DFT results

PBEsol run on O'3-NaNiO2 (100) surface, 10.0 Å film finished: E_surf = 0.99 J/m2
HSE06 run on Ag2ZnSnS4 in I-42m finished: calculated largest gap near EF = 1.409 eV, calculated E_gap (HOMO-LUMO) = 1.409 eV
BEEF-vdW run on trigonal MnCo2As2 in P-3m1 finished: N(E) within ~0.4 eV of EF = 0.870 states/eV per atom, near-EF spin polarization = -2.11 %, largest local magnetic moment (spin contribution) = 3.546 μB
r²SCAN run on tetragonal Ba4PtPd2 in I-42d, neutral palladium-site vacancy (VPd), 28-atom cell finished: N(E) within ~0.4 eV of EF = 0.573 states/eV per atom
HSE06 run on cubic RhAuCuZn (110) surface in F-43m, 4.3 Å film finished: vacuum work function = 4.73 eV
PBEsol run on full-Heusler TiCo2Sn (110) surface, 4.2 Å film finished: net magnetic moment μ = 0.00 Bohr magnetons per atom
TPSS run on La2W2O9 in P-1 (remark: doubtful: it includes the strain energy of another functional's geometry) finished: E_form = -2.76 eV/atom [lab value: formation enthalpy = -3707 kJ/mol]
PBEsol run on Pt5Zn in P4/mmm finished: N(E) within ~0.4 eV of EF = 1.064 states/eV per atom
PBEsol+DMFT run on monoclinic Ta6CoC3S6 in C2/m, neutral sulfur-site vacancy (VS) (site 2 of 2), 32-atom cell finished: largest lasting magnetic moment of any d shell in the paramagnetic regime = 1.696 μB, largest instantaneous d-shell magnetic moment = 1.866 μB
HSE06 run on cubic CeO2, neutral oxygen-site vacancy (VO), 48-atom cell finished: calculated largest gap near EF = 3.070 eV, calculated E_gap (HOMO-LUMO) = 0.000 eV, net spin magnetisation per cell = 2 μB, largest local magnetic moment (spin contribution) = 0.207 μB [lab value: undoped CeO2 (Fm-3m): band gap = 3.19 eV]
HSE06 run on tetragonal Sc2NiAl (110) surface in P4/mmm, 6.8 Å film finished: vacuum work function = 3.87 eV
HSE06 run on monoclinic Hg3ZrSe2Br6 in P2_1/c finished: calculated direct gap Eg,dir = 3.099 eV
HSEsol+SOC run on tetragonal Rb2TeCl2Br4 (101) surface in I4/m, 12.2 Å film finished: calculated direct gap Eg,dir = 2.852 eV
HSE06 run on NbW2Mo8 in C2/m finished: N(E) within ~0.4 eV of EF = 0.394 states/eV per atom
r²SCAN run on tetragonal Rh3Ni in I4/mmm (remark: doubtful) finished: E_form = 0.02 eV/atom
SevenNet-l3i5+D3(BJ) (machine-learned potential) run on LiNbFeSn in F-43m (remark: without LO-TO splitting) finished: highest optical phonon frequency at Γ = 513 1/cm
HSE12s run on cubic HfFe5 in F-43m finished: N(E) within ~0.4 eV of EF = 0.626 states/eV per atom, near-EF spin polarization = -44.33 %, largest local magnetic moment (spin contribution) = 3.339 μB
HSE06 run on orthorhombic Ti3AlO in Cmcm finished: N(E) within ~0.4 eV of EF = 0.431 states/eV per atom
r2SCAN+SOC run on tetragonal Ca2Pd3AuSi4 in P-4m2 finished: N(E) within ~0.4 eV of EF = 0.444 states/eV per atom
r2SCAN+D3(BJ) run on MgCd6HgTe8 in P1 finished: calculated largest gap near EF = 1.101 eV, calculated E_gap (HOMO-LUMO) = 1.101 eV
HSE06 run on tetragonal VW2GeSi5 (110) surface in I4mm, 4.5 Å film finished: calculated bandgap energy = 0.00 eV
rigid-ion Morse (force field) run on triclinic MgTiO3 in P-1 (remark: without LO-TO splitting) finished: highest optical phonon frequency at Γ = 854 1/cm [lab value: MgTiO3 (R-3): highest zone-centre phonon = 714 cm⁻¹ (powder, 293 K, Raman spectroscopy)]
r²SCAN run on tetragonal Ca2Ru3CoGe4 in P-4m2 finished: length of lattice vector a = 4.162 Å, c-axis lattice parameter = 10.14 Å
SG4 run on trigonal Ta2TiSi3C6 in P3m1, neutral silicon-site vacancy (VSi) (site 1 of 3), 36-atom cell finished: N(E) within ~0.4 eV of EF = 0.373 states/eV per atom
LDA run on tetragonal Au2In3Sb in P-4m2, lead atom occupying an indium lattice site (PbIn) (site 3 of 3), 16.7% Pb finished: N(E) within ~0.4 eV of EF = 0.381 states/eV per atom
PBEsol run on monoclinic SrPdIn4 in P2_1/m, silver atom occupying a palladium lattice site (AgPd), 1 in 4 finished: N(E) within ~0.4 eV of EF = 0.373 states/eV per atom
PBEsol run on tetragonal Ga2AsBi (110) surface in I-42d, 19.1 Å film finished: E_vac − E_CBM = 4.21 eV
PBEsol run on tetragonal YSi3 in I4/mmm, vanadium atom occupying an yttrium lattice site (site 2 of 2), 1 in 8 (remark: doubtful) finished: substitution energy E_sub = 2.88 eV
PBEsol run on cubic Pd6BBi2 (111) surface in Fm-3m, 9.6 Å film finished: E_surf = 0.92 J/m2
optB86b-vdW run on cubic ScNi2Al (110) surface in Fm-3m, 8.5 Å film finished: calculated bandgap energy = 0.00 eV
HSE06 run on WB, thin film exposing the (100) face, about 10 Å thick finished: vacuum work function = 4.75 eV
HSE12s+SOC run on orthorhombic ordered Ga0.2Al0.8P0.2As0.8 in Imm2 finished: calculated bandgap energy = 2.00 eV